G0W0@r2SCAN, plus r2SCAN's shift by spin-orbit coupling predicts that kesterite-type CZGSe (on the r2SCAN structure) has a theoretical band gap of 0.88 eV. In experiments on it, the band gap is 1.38 eV (powder, diffuse reflectance).

GW (G0W0@r2SCAN) predicts that LaMoO4 (space group I41/a) has a theoretical band gap of 1.17 eV.